Computed values

Q: What does r2SCAN+U give for FeMnO4 (space group No. 109)?
A: The maximum local magnetic moment is 3.36 μ_B, the magnetization is 0.20 T and the lowest energy among non-FM spin configurations, referenced to FM is -29 meV per magnetic atom.

Task: estimate the DFT (r2SCAN) result for ThP2 (space group Pnma).
Answer: density 7.70 g cm⁻³, atomization energy per atom 5.29 eV/atom and total DOS at the Fermi energy 0.413 per eV per atom

Task: estimate the DFT-PBE result for AgTa2F12 (space group P-1).
Answer: volume per atom 18 Å3/atom

Q: What does DFT (r2SCAN) give for Mg2O3V (space group No. 44)?
A: The density is 4.30 g cm⁻³ and the energy relative to competing phases is 18 meV per atom.

Q: What does r2SCAN+rVV10 give for AuI2Tl (space group No. 121)?
A: The volume per atom is 36 Å3/atom.

Task: estimate the DFT (r2SCAN) result for BCaNi4 (space group No. 191) (element: H).
Answer: calculated bandgap of the H-filled structure 0.00 eV

Task: estimate the r2SCAN+rVV10 result for AlKO6Pt2 (space group No. 162).
Answer: volume per atom 15 Å3/atom

Task: estimate the DFT (r2SCAN) result for AgF6IrRb2 (space group No. 225).
Answer: E_f -2.1 eV/atom

Q: What does DFT (r2SCAN) give for H2Pd2Rb (space group No. 139)?
A: The E_f is -0.2 eV/atom.

Q: What does DFT (r2SCAN) give for GeK2Mn4S3 (space group No. 38)?
A: The magnetization M is 0.0 μB per atom.

Q: What does DFT (r2SCAN) give for L12 Co3Ti (space group No. 221) (spin-paired calculation)?
A: The shear modulus is 127 GPa and the E is 323 GPa.

Q: What does DFT-PBE give for alpha-NaFeO2-type HfN2Sr?
A: The E_f is -1.3 eV/atom.

Task: estimate the DFT (r2SCAN) result for CdLi2MgP2 (space group No. 115).
Answer: density 3.21 g cm⁻³, energy relative to competing phases 1 meV per atom and atomization energy per atom 2.85 eV/atom

Task: estimate the r2SCAN+rVV10 result for CrCs2I4 (space group No. 123).
Answer: E_f -1.2 eV/atom

Q: What does optB86b-vdW give for Rb2Ba2As (space group R-3m)?
A: The volume per atom is 62 Å3/atom.

Q: What does DFT (r2SCAN) give for MgFe2Ge2 (space group I4/mmm)?
A: The E_f is 0.0 eV/atom.

Q: What does r2SCAN+U+rVV10 give for HMn2NaO4 (space group No. 7)?
A: The density is 4.11 g cm⁻³ and the energy relative to competing phases is 26 meV per atom.

Q: What does r2SCAN+rVV10 give for CaMg2Sb2 (space group No. 164)?
A: The E_f is -0.9 eV/atom.

Task: estimate the derived from HSE06 under pressure (with r2SCAN+rVV10's cells and pressures) result for K2NaS3 (space group Amm2).
Answer: absolute value of the hydrostatic deformation potential of the HSE06 band gap 0.57 eV

Task: estimate the hybrid DFT (HSE06) result for Be4KP3 (space group No. 123).
Answer: calculated min. direct gap 1.65 eV

Q: What does hybrid DFT (HSE06) give for barium acetylide (BaC2) (space group No. 15)?
A: The calculated VBM–CBM gap is 3.1 eV.

Q: What does DFT-PBE give for AgNiCrF6 (space group F-43m)?
A: The density is 4.52 g cm⁻³, the energy relative to competing phases is 34 meV per atom and the atomization energy per atom is 3.97 eV/atom.

Q: What does DFT-PBE give for As2Ca4LiTe (space group No. 140)?
A: The magnetization M is 0.1 μB per atom.

Task: estimate the r2SCAN+rVV10 result for K3AuSe2 (space group R-3c).
Answer: density 3.85 g cm⁻³ and atomization energy per atom 3.09 eV/atom

Q: What does DFT (r2SCAN) give for CrLiO4Pt (space group No. 74)?
A: The volume per atom is 11 Å3/atom.

Task: estimate the DFT-PBE result for EuMgPtSn (space group No. 216).
Answer: density 9.43 g cm⁻³, energy relative to competing phases 244 meV per atom, atomization energy per atom 3.59 eV/atom and total DOS at the Fermi energy 0.60 per eV per atom

Q: What does DFT-PBE give for La9Ni (space group P-6m2)?
A: The density is 6.22 g cm⁻³, the energy relative to competing phases is 56 meV per atom, the atomization energy per atom is 4.31 eV/atom and the total DOS at the Fermi energy is 1.66 per eV per atom.

Task: estimate the DFT (r2SCAN) result for Ni3P2Y (space group No. 191).
Answer: volume per atom 13 Å3/atom

Task: estimate the DFT (r2SCAN) result for CsF2Li (space group No. 46).
Answer: volume per atom 18 Å3/atom
When CsF2Li (C2/c) is measured, the volume is 17.88 Å³/atom (diffraction).

Task: estimate the r2SCAN linear response result for Al2CrF8Hg (space group No. 65) (transition: Néel).
Answer: θCW (linear response) -337 K, magnon bandwidth from linear-response theory 56 meV and magnon velocity from linear response 46.5 km/s

Task: estimate the DFT (r2SCAN) result for H3KMn (space group No. 63).
Answer: E_f -0.1 eV/atom

Q: What does DFT (r2SCAN) give for As2Fe3GeTi3 (space group No. 189)?
A: The density is 7.04 g cm⁻³, the energy relative to competing phases is -8 meV per atom, the atomization energy per atom is 4.83 eV/atom and the total DOS at the Fermi energy is 0.32 per eV per atom.